DFT results

r2SCAN+U run on F2Fe (space group C2/m, no. 12) finished: mean atomic volume = 12.9 Å3/atom [measured: F2Fe (P42/mnm): volume = 12.16 Å³/atom (diffraction)]
HSEsol run on AlNaTe2 (space group P3121, no. 152) finished: mean atomic volume = 32.2 Å3/atom
DFT-r2SCAN run on MnTaV (space group Imma, no. 74) finished: mean atomic volume = 14.2 Å3/atom
r2SCAN+U run on Sr2MnZrO6 (space group Fm-3m) finished: mean atomic volume = 12.4 Å3/atom
r2SCAN+rVV10 run on Cs3SbSe4 (space group I-43m, no. 217) finished: mean atomic volume = 39.6 Å3/atom
DFT-HSE06 run on Mn2TiRuO6 (space group R3) finished: mean atomic volume = 10.9 Å3/atom
DFT-HSE06 run on Li2LuO4Y (space group Pc, no. 7) finished: mean atomic volume = 10.7 Å3/atom
DFT-r2SCAN run on Heusler Co2GaMn finished: mean atomic volume = 11.4 Å3/atom